DFT results

GeSi2N4 (Pm), -1.5% biaxial strain in the (100) plane | PBE | longest distance from Ge to its first shell of neighbours: 1.858 Å | strain normal to the (100) plane: 1.116 %
ordered InSe0.75S0.25, free-standing 2D crystal | PBE (remark: doubtful) | ionization potential: 5.98 eV
Au2Bi (P63/mmc), at 1 GPa | r2SCAN | calculated band gap: 0.00 eV [experiment: Au2Bi (phase not stated) at ambient pressure: band gap 0 eV (a metal, no gap)]
TiZrBa2O6 (No. 38), -1% axial strain in the [100] direction | LDA | electron effective mass: 0.70 m_e
MnFePtNi9 (P3m1) | PET-OMat-S (machine-learned potential) | shear modulus (Hill average): 88.82 GPa | Young's modulus (Hill average): 230.5 GPa | elastic constant C11: 337.8 GPa | elastic constant C12: 128.9 GPa | elastic constant C13: 105.2 GPa | elastic constant C33: 353.6 GPa
ordered Mg0.4Zn0.6O (No. 160), 4.5 GPa | rigid-ion Morse (force field) | volume: 11.5 Å³/atom
MoWSeTe2S (No. 156), under biaxial strain of +0.5% in the (0001) plane | PBEsol (remark: doubtful: it includes the strain energy of another functional's geometry) | energy relative to the unstrained cell: 1.042 meV/atom
FePt (No. 221) | PBEsol (remark: not the ground state) | density: 15.14 g/cm³ | mean distance to the nearest neighbour: 2.615 Å | lattice constant a: 3.019 Å | mean distance from the Pt site to its 8 nearest neighbours: 2.615 Å [experiment: FePt (P4/mmm): density 15.5 g/cm³ (equiatomic permanent-magnet alloy)]
BaSnNb2O6 (P4/mmm) | LAK | density of states within about 0.2 eV of the Fermi level: 0.299 states/eV per atom
SnRuSr2O6 (No. 123) | MACE-MPA-0 (machine-learned potential) | shear modulus (Hill average): 69.66 GPa | Young's modulus (Hill average): 181.1 GPa | elastic constant C11: 237.6 GPa | elastic constant C12: 113.3 GPa | elastic constant C13: 99.57 GPa | elastic constant C33: 256.4 GPa
Cs4HfSnI12 (R-3m) | PBE | formation energy: -1.22 eV/atom
ordered MnS0.5Se0.5 (No. 21), [001], [100] shear strain component = +1.12% | PBE | energy relative to the unstrained cell: 0.160 meV/atom | shear stress: 0.217 GPa
WNbSe3Te (No. 156) | rVV10 | volume: 23.5 Å³/atom
Ge5Si (Imm2), +0.75% biaxial strain in the (001) plane | optB86b-vdW | volume: 23.4 Å³/atom
Si3CGe2 (Imm2), +3% biaxial strain in the (001) plane | rSCAN | density of states within about 0.2 eV of the Fermi level: 0.067 states/eV per atom
WTeCrMoO12 (No. 75) | SCAN | calculated smallest direct gap: 0.339 eV
Co7Fe (No. 25) | EAM (force field) | shear modulus (Hill average): 60.45 GPa | Young's modulus (Hill average): 163.2 GPa | Poisson's ratio (Hill average): 0.350 | longitudinal speed of sound in a polycrystal: 5.481 km/s | transverse speed of sound in a polycrystal: 2.634 km/s | elastic Debye temperature: 394.6 K
MoTiS2Se2 (No. 156) | LDA | density of states at the Fermi level: 0.211 states/eV per atom
Co2Ir (No. 164), 5 GPa | PBEsol (remark: not the ground state) | density of states within about 0.2 eV of the Fermi level: 1.314 states/eV per atom | mean Fermi velocity: 3.201 10⁵ m/s | spin polarisation near the Fermi level: -15.29 % | largest spin moment on one atom: 1.579 μB
CuZnS2 (P-6m2) | PBE+D3(BJ) | formation energy: -0.31 eV/atom
TiMoRe2 (Fm-3m) | PET-OMat-S (machine-learned potential) | volume: 15.3 Å³/atom
Pb3SSe2 (No. 164) | MACE-MPA-0 (machine-learned potential) | lowest optical phonon at the zone centre (negative if imaginary): 34.66 cm⁻¹
NiCo3Si4 (No. 146), -4.5% axial strain in the [1-100] direction | PW91 | density of states within about 0.2 eV of the Fermi level: 0.400 states/eV per atom
GeSi2O6 (No. 21) | B3LYP | calculated smallest direct gap: 6.592 eV
Pd3Pt3Fe2 (No. 115) | PBE | density: 14.26 g/cm³ | mean distance to the nearest neighbour: 2.754 Å | lattice constant a: 3.897 Å | lattice constant c: 7.791 Å | mean distance from the Pd site to its 12 nearest neighbours: 2.755 Å
Co5NbTa2Ti2 (No. 123), under biaxial strain of -1.5% in the (110) plane | vdW-DF | calculated band gap: 0.00 eV
GeSi6 (R3m), +1.5% shear strain between [11-20] and [1-100] | Tersoff (force field) | energy relative to the unstrained cell: 0.833 meV/atom | shear stress: 0.871 GPa
BiSr (No. 63) | PBEsol | density of states within about 0.2 eV of the Fermi level: 0.735 states/eV per atom | mean Fermi velocity: 3.996 10⁵ m/s
RuSrO3 (No. 74), under biaxial strain of -1.5% in the (001) plane | PBEsol | volume: 11.7 Å³/atom [experiment: unstrained RuSrO3 (Pnma): volume 12.08 Å³/atom (diffraction)]
cryolite-type LuNa3F6, lattice fixed to that of Na3ScF6 | HSE06 | calculated band gap: 8.84 eV
Zn5Pd5EuK (No. 35), lattice fixed to that of KEuPd5Cu5 | PBEsol | mean distance to the nearest neighbour: 2.607 Å | mean distance from the Zn site to its first shell of neighbours: 2.551 Å
Zr2HfO6 (No. 71), 7.5 GPa | LDA | volume: 10.3 Å³/atom